Crystal, Method, Result, measured
Heusler InPd₂Ti, optB88-vdW, lattice parameter along the a axis 6.442 Å, a = 6.365 Å
B1 AsGd, rVV10, lattice parameter along the a axis 5.927 Å, a = 5.862 Å (298 K)
gaspéite (CNiO₃), B3LYP, lattice parameter along the a axis 4.635 Å; c lattice constant 14.975 Å, "a = 4.598, c = 14.723 Å (calcite type, 299 K, X-ray diffraction)"
α-O₈P₂Sr₃, PBE0, lattice parameter along the a axis 5.405 Å; c lattice constant 19.806 Å, "a = 5.388, c = 19.786 Å (300 K, diffraction)"